Calculated properties

According to rev-vdW-DF2, Mo3Al8 [#12] has a DOS within ~0.4 eV of E_F of 0.190 states/eV per atom. According to SevenNet-0 (machine-learned potential), Na5Li3HfO6 [R3] has a Debye temperature from elastic constants of 442.6 K. At the DFT (PBEsol) level, the A-type yttrium(III) oxide(0001) surface (5.9-Å-thick slab) shows a theoretical minimum direct band gap of 4.130 eV. Experiment gives bulk Y2O3 (Ia-3) an optical gap of 5.61 eV (polycrystal, Tauc analysis of the UV absorption edge). According to DFT (PBEsol), marcasite-type ruthenium diphosphide has a lattice parameter a of 5.110 Å, a cell length b of 5.874 Å, a unit cell dimension c of 2.863 Å, a density of 6.301 g/cm^3, an avg. NN distance r_NN of 2.273 Å and a min. internuclear distance of 2.241 Å. Measurements on it find a = 5.117, b = 5.891, c = 2.871 Å (diffraction, on the paper's own axes) and a density of 6.26 g/cm³ (loellingite, 298 K). According to PET-OMAD-S (machine-learned potential), Hf3TiC2N2 [#99] (remark: without LO-TO splitting) has a highest optical phonon frequency at Γ of 634 1/cm. At the rVV10 level, a two-dimensional (2D) nanosheet of GeBi2Te4 [#160] (1 ML) (remark: doubtful) shows a conduction band minimum below the vacuum level of 4.48 eV. According to DFT (PBE), the (110) surface of copper (Cu) [#225] (5.0-Å-thick slab) has a DOS within ~0.2 eV of E_F of 0.340 states/eV per atom. According to DFT (LDA), InGaSe2 [Cm] has a theoretical minimum direct band gap of 0.253 eV. According to LAK, the In4GaP3As2(11-20) surface [#160] (4.2-Å-thick slab) has a VBM depth below vacuum of 5.56 eV. According to MACE-MPA-0 (machine-learned potential), the ThCr2Si2-type SrCo2P2(101) surface (3.5-Å-thick slab) has a surface energy γ of 1.25 J/m². At the EAM (force field) level, AlNi [P4/mmm] shows a G_VRH of 67.58 GPa, a Young's modulus (Voigt–Reuss–Hill average) of 177.9 GPa, a Poisson's ratio (Voigt–Reuss–Hill average) of 0.316, a longitudinal sound velocity v_l (polycrystalline) of 6.338 km/s, a speed of sound (shear waves, polycrystal) of 3.285 km/s and a Debye temperature from elastic constants of 487.0 K. Experimentally, AlNi (B2, Pm-3m) has a shear modulus of 71.5 GPa (298 K). Experimentally, AlNi (CsCl type (B2), Pm-3m) has a Poisson's ratio of 0.31. Experimentally, AlNi (Pm-3m) has a Young's modulus of 184 GPa (293 K). At the DFT (PBE) level, Sr2Hf2Pb2As [#9] shows a mean bond length at the As site for 6-fold coordination of 3.002 Å. At the PET-OMat-S (machine-learned potential) level, the fluorite-type nickel disilicide(110) surface (13.5-Å-thick slab) shows a surface energy γ of 1.10 J/m². At the PET-MAD-S 1.6+D3(BJ) (machine-learned potential) level, Y2In2Ga3AlN8 [Pm] shows a bulk modulus B of 148 GPa. At the Stillinger-Weber (force field) level, ordered HgSe0.4Te0.6 [#44] shows a G_VRH of 15.80 GPa, a Young's modulus (Voigt–Reuss–Hill average) of 42.50 GPa, a Poisson's ratio (Voigt–Reuss–Hill average) of 0.345, a longitudinal sound velocity v_l (polycrystalline) of 2.858 km/s, a speed of sound (shear waves, polycrystal) of 1.391 km/s and a Debye temperature from elastic constants of 147.5 K. According to PBE0@PBE, BaNCSCl [P21/m] has a theoretical band gap of 5.93 eV. According to r2SCAN+rVV10, a sheet of Ti2CTe2 [I4/mmm] (1 layer) has an avg. NN distance r_NN of 2.376 Å, a vertical distance between the top and bottom atoms of 3.893 Å and a lattice parameter a of 4.135 Å. According to r2SCAN+D3(BJ), a two-dimensional (2D) nanosheet of WMoS2Te2 [#8] (1 ML) (remark: doubtful) has a conduction band minimum below the vacuum level of 3.27 eV. At the rev-vdW-DF2 level, Mo-site Sb in ordered W0.5Mo0.5Se2 [#187] (sublattice concentration 1/4) shows a lattice parameter a of 3.394 Å, a unit cell dimension c of 12.86 Å, a mean dopant-site bond length (CN = 6) of 2.683 Å and a change in average atomic volume of 4.037 %. At the r2SCAN+rVV10 level, WC-type niobium mononitride shows a theoretical band gap of 0.00 eV. In the lab, NbN (phase not stated) shows a band gap of 0 eV (a metal, no gap). At the DFT (LDA) level, the MnFe2Ni3(001) surface [#10] (12.2-Å-thick slab) shows a DOS within ~0.2 eV of E_F of 1.199 states/eV per atom, a spin polarization P close to the Fermi level of -6.06 % and a maximum site-projected spin moment of 2.803 μ_B. According to DFT (PBE), HfSnS4 [#113] has a formation energy per atom of -0.80 eV per atom. At the DFT (PBEsol) level, Mg2BiSb3O12 [#35] shows a longitudinal sound velocity v_l (polycrystalline) of 6.557 km/s, a speed of sound (shear waves, polycrystal) of 3.660 km/s and a Debye temperature from elastic constants of 534.6 K. At the rev-vdW-DF2 level, the TiW2(010) surface [#65] (13.5-Å-thick slab) (remark: doubtful: it includes the strain energy of another functional's geometry) shows a surface energy γ of 2.98 J/m². According to HSE06@PBE, the (100) surface of B3Al2As5 [C2] (16.5 Å film) has a theoretical minimum direct band gap of 1.473 eV. At the PW91 level, Si-site P (site 7 of 7) in ordered Ge0.125Si0.875C [#156] (4.76% P substitution) shows a theoretical E_LUMO − E_HOMO of 0.000 eV. At the DFT (LDA) level, CuAu-ordered In0.5Ga0.5Sb [#115] shows a cell volume per atom of 30.3 A^3/atom. At the MACE-MPA-0 (machine-learned potential) level, PbCaTiRuO6 [#82] (remark: doubtful: the cell and its end members may not have kept one structure) shows a ΔH_mix relative to PbCaRu2O6 (I-42m) and PbCaTi2O6 (I-42m) of -14.96 meV/atom. At the DFT (PBEsol) level, the Fe2CoNi(110) surface [#123] (4.1-Å-thick slab) shows a work function of 4.90 eV. At the DFT (PBEsol) level, the Mg3RuC4(100) surface [#71] (8.5-Å-thick slab) shows a work function of 3.77 eV. At the WC level, VTaSe4 [#65] (remark: doubtful: it includes the strain energy of another functional's geometry) shows a formation energy per atom of -0.58 eV per atom. According to hybrid DFT (HSE06), the (11-20) surface of 2H-LiNbS2 [P63/mmc] (8.3 Å film) has a conduction band minimum below the vacuum level of 3.77 eV.